DFT results

Task: estimate the r2SCAN+rVV10 result for hexagonal Ca$_{4}$F$_{6}$O$_{2}$ (space group No. 194).
Answer: density ρ 3.17 g/cc, decomposition energy ΔE$_{d}$ (compound minus competing phases) 43 meV per atom and atomization energy per atom 5.39 eV atom⁻¹

Task: estimate the r2SCAN+rVV10 result for SrCu2Ge2 (space group I4/mmm).
Answer: photon-energy span of the hyperbolic band 0.00 eV, CIELAB chroma C*$_{ab}$ 6, CIELAB lightness 68, CIELAB a* -2, b* color value (+ yellow, − blue) -5 and smallest eigenvalue of the plasma frequency tensor 5.39 eV

Q: What does r2SCAN+U give for orthorhombic BaO$_{4}$U (space group No. 57)?
A: The G-modulus is 41 GPa and the elastic modulus (E) is 109 GPa.

Task: estimate the r2SCAN, with independent particles result for orthorhombic NbP$_{2}$ (space group No. 36).
Answer: extinction coefficient κ of the film at a wavelength of 365 nm 2.33 and film refractive index at 365 nm 3.60

Task: estimate the DFT-r2SCAN result for rhombohedral As$_{3}$BiCu$_{3}$La$_{3}$ (space group No. 161).
Answer: magnetization M 0.0 μ_B/atom

Task: estimate the DFT-r2SCAN result for Rb2Si2O5 (space group P21/c).
Answer: magnetization M 0.0 μ_B/atom

Q: What does DFT-PBEsol give for cubic NbRu$_{2}$Ti (space group No. 225)?
A: The logarithmically averaged phonon energy ħω_log is 15.8 meV, the clean-limit London penetration depth is 64 nm, the ξ$_{clean}$ is 9 nm, the Fermi-surface variation of the superconducting energy gap Δ is 27 % and the λ⟨ω²⟩ is 428 meV².

Task: estimate the DFT-HSE06 result for tetragonal O$_{18}$Pb$_{5}$SnTi$_{6}$ (space group No. 99).
Answer: density ρ 7.05 g/cc and decomposition energy ΔE$_{d}$ (compound minus competing phases) 32 meV per atom

Task: estimate the a model fitted to full electron-phonon transport (PBEsol, on bands fitted to HSE06's) result for triclinic BeHgSe$_{5}$Zn$_{3}$ (space group No. 1) (carriers: electrons).
Answer: n-type PF_max (averaged over directions, model fitted to full electron-phonon matrix elements) 5.5 μW/(cm K²)

Q: What does r2SCAN+rVV10 give for Na5Ca2N (space group R-3m)?
A: The incompressibility is 16 GPa.

Task: estimate the Boltzmann equation in PET-OMat, on a structure that the potential relaxed and DFT didn't result for orthorhombic B$_{2}$Ni$_{3}$O$_{6}$ (space group No. 58) (temperature: 300, grain: 20).
Answer: average lattice thermal conductivity at 300 K for a grain size of 20 nm (BTE, machine-learning potential) 3.84 W m⁻¹ K⁻¹

Q: What does Boltzmann equation in PET-OMat, on a structure that the potential relaxed and DFT didn't give for Sr3Ir2O8 (space group P-6) (temperature: 300)?
A: The phonon ⟨Γ/ω⟩ at 300 K (MLIP, BTE) is 1.56 %, the off-diagonal fraction κ$_{OD}$/κ$_{L}$ at 300 K (phonon Boltzmann transport, MLFF) is 7.48 %, the four-phonon scattering fraction for heat-carrying phonons at 300 K (BTE, MLIP) is 4.7 % and the Λ$_{50}$ at 300 K (phonon BTE, MLIP) is 23.0 nm.

Q: What does Boltzmann equation in PET-MAD, on a structure that the potential relaxed and DFT didn't give for monoclinic Ba$_{2}$GaLaO$_{5}$ (space group No. 14) (temperature: 300)?
A: The off-diagonal fraction κ$_{OD}$/κ$_{L}$ at 300 K (phonon Boltzmann transport, MLFF) is 35.48 %, the four-phonon scattering fraction for heat-carrying phonons at 300 K (BTE, MLIP) is 6.6 %, the Λ$_{50}$ at 300 K (phonon BTE, MLIP) is 9.8 nm, the 300 K lattice thermal conductivity (LTC) along a from the Peierls–Boltzmann equation using a machine-learned potential is 1.19 W m⁻¹ K⁻¹, the b-axis lattice thermal conductivity at 300 K (machine-learned interatomic potential, phonon BTE) is 1.27 W m⁻¹ K⁻¹ and the c-axis lattice thermal conductivity at 300 K from the Boltzmann transport equation with a machine-learned potential is 1.40 W m⁻¹ K⁻¹.

Q: What does Boltzmann equation in r2SCAN+U, with Li's mass set to 108 give for O3-CoLiO₂ (temperature: 300, mass of: Li, mass: 108.0)?
A: The r2SCAN+U Boltzmann-transport lattice thermal conductivity κ$_{lat}$ at 300 K, averaged over x, y and z, with the mass of one element artificially changed is 24.28 W m⁻¹ K⁻¹, the κ$_{L}$ along the highest-κ$_{L}$ direction with one element's mass modified (BTE, r²SCAN+U, 300 K) is 34.09 W m⁻¹ K⁻¹, the κ$_{lat}$ along the lowest-conductivity axis (T = 300 K, BTE, r²SCAN+U, mass of one atomic species changed) is 4.65 W m⁻¹ K⁻¹, the lattice thermal conductivity anisotropy ratio κ$_{max}$/κ$_{min}$ at 300 K (BTE, r2SCAN+U, one element's mass changed) is 7.33, the directionally averaged lattice thermal conductivity of the isotopically pure crystal at 300 K from the Boltzmann transport equation using r²SCAN+U, with an altered atomic mass for one element is 24.44 W m⁻¹ K⁻¹ and the average frequency-normalised phonon broadening at 300 K from Boltzmann transport in r2SCAN+U with a modified mass for one element is 1.40 %.

Q: What does DFT-r2SCAN give for monoclinic BaF$_{2}$O$_{3}$W (space group No. 6)?
A: The theoretical bandgap energy is 4.3 eV.

Task: estimate the DFT-r2SCAN result for hexagonal NPW$_{2}$(20$\bar{2}$1) surface (space group No. 187).
Answer: surface energy 1.8 J/m²

Q: What does r2SCAN+rVV10 give for rhombohedral CdS$_{2}$Sb$_{2}$Se$_{2}$ (space group No. 166)?
A: The ΔH$_{f}$ is -0.4 eV atom⁻¹.

Q: What does Boltzmann equation in r2SCAN+rVV10 give for CaFe2O4-type CaCo$_{2}$O$_{4}$ (temperature: 300)?
A: The isotropically averaged lattice contribution to the thermal conductivity at 300 K (vdW-corrected r2SCAN) is 32.3 W m⁻¹ K⁻¹, the lattice contribution to the thermal conductivity along the least conducting axis at 300 K, calculated by solving the BTE with the r²SCAN functional is 20.43 W m⁻¹ K⁻¹, the ratio of maximum to minimum directional lattice thermal conductivity at 300 K from the Boltzmann transport equation with the r2SCAN functional is 2.63, the average phonon broadening relative to mode frequency at 300 K from the BTE with the r2SCAN functional is 0.52 % and the coherence fraction κ$_{C}$/(κ$_{P}$ + κ$_{C}$) at 300 K from r2SCAN BTE calculations is 1.37 %.

Task: estimate the r2SCAN+DMFT at 600 K with no U on the anions, paramagnetic, from the conductivity under 0.5 eV result for Sc2TiN3 (space group Immm) (double counting: following, bands: r2scan, kelvin: 600, wavelength: 633).
Answer: DMFT plasma frequency from the optical conductivity below 0.5 eV 5.01 eV

Task: estimate the DFT-HSE06 result for rhombohedral Mg$_{2}$O$_{4}$Si (space group No. 148).
Answer: theoretical lowest direct bandgap 6.15 eV
Experiment gives Mg2O4Si (forsterite, olivine, Pnma) a band gap of 8.8 eV (approximate).

Task: estimate the DFT-r2SCAN result for cubic NaO$_{2}$Ti (space group No. 227).
Answer: ΔH$_{f}$ -2.7 eV atom⁻¹

Q: What does DFT-HSE06 give for orthorhombic CaKNaS$_{4}$Si (space group No. 24)?
A: The magnetization M is 0.0 μ_B/atom.

Task: estimate the Boltzmann equation in PET-MAD, on a structure that the potential relaxed and DFT didn't result for cubic AlO$_{6}$Sr$_{2}$V (space group No. 225) (temperature: 300, grain: 20).
Answer: average κ$_{L}$ at 300 K (MLIP, BTE) 9.93 W m⁻¹ K⁻¹, largest eigenvalue of the κ$_{l}$ tensor at 300 K (MLIP + BTE) 9.93 W m⁻¹ K⁻¹, smallest principal value of the MLIP-based BTE lattice thermal conductivity tensor at 300 K 9.93 W m⁻¹ K⁻¹, anisotropy factor κ$_{lat}$(max)/κ$_{lat}$(min) at T = 300 K from the BTE with MLIP force constants 1.00, MLIP-BTE average κ$_{lat}$ at 300 K with no isotope scattering 9.95 W m⁻¹ K⁻¹ and phonon ⟨Γ/ω⟩ at 300 K (MLIP, BTE) 2.35 %

Task: estimate the DFT-r2SCAN result for Cu9Be4AuSi4B2S20 (space group P1).
Answer: incompressibility 97 GPa

Q: What does DFT-r2SCAN give for Sc2HfAu3 (space group P21/m)?
A: The ΔH$_{f}$ is -0.8 eV atom⁻¹.

Q: What does DFT-HSE06 give for tetragonal Ba$_{2}$O$_{6}$SrW (space group No. 87)?
A: The ΔH$_{f}$ is -2.8 eV atom⁻¹.

Task: estimate the DFT-PBEsol result for orthorhombic C$_{7}$Ca (space group No. 65).
Answer: incompressibility 158 GPa

Task: estimate the DFT-HSE06 result for orthorhombic F$_{2}$O$_{3}$SeZn$_{2}$ (space group No. 62).
Answer: atomic volume 12 Å^3/atom
As measured, F2O3SeZn2 (Pnma) has a volume of 12.00 Å³/atom (153 K, diffraction).

Q: What does G₀W₀@r2SCAN, with spin-orbit coupling where it matters, at 300 K give for monoclinic Lu$_{2}$O$_{11}$Zr$_{4}$ (space group No. 8) (start: r²SCAN, carriers: holes)?
A: The G0W0 hole density-of-states effective mass is 3.05 m_e.

Q: What does DFT-r2SCAN give for TaAg₂CsTe₄ (space group Pna2₁, No. 33)?
A: The density ρ is 5.81 g/cc and the atomization energy per atom is 3.50 eV atom⁻¹.

Q: What does Boltzmann equation in PET-MAD, on a structure that the potential relaxed and DFT didn't give for AgZn2InSe4 (space group I-42m) (temperature: 300)?
A: The off-diagonal fraction κ$_{OD}$/κ$_{L}$ at 300 K (phonon Boltzmann transport, MLFF) is 5.18 %, the four-phonon scattering fraction for heat-carrying phonons at 300 K (BTE, MLIP) is 23.4 %, the Λ$_{50}$ at 300 K (phonon BTE, MLIP) is 34.9 nm, the 300 K lattice thermal conductivity (LTC) along a from the Peierls–Boltzmann equation using a machine-learned potential is 2.35 W m⁻¹ K⁻¹, the b-axis lattice thermal conductivity at 300 K (machine-learned interatomic potential, phonon BTE) is 2.35 W m⁻¹ K⁻¹ and the c-axis lattice thermal conductivity at 300 K from the Boltzmann transport equation with a machine-learned potential is 2.02 W m⁻¹ K⁻¹.

Q: What does AMSET without the carriers' screening of phonons (r2SCAN's bands fitted to HSE06's, with spin-orbit coupling) give for sulvanite Cu3NbTe4 (space group P-43m) (temperature: 600, bands: hse06, carriers: electrons, doping: 19)?
A: The Seebeck coefficient calculated with AMSET at 600 K and an electron concentration of 10¹⁹ cm⁻³ is -505 μV/K, the best-to-worst-axis S²σ ratio at 600 K from AMSET, at the electron concentration that maximizes the best-axis S²σ is 1.0 and the maximum n-type thermoelectric figure of merit at 600 K for an assumed κ$_{L}$ is 1.48.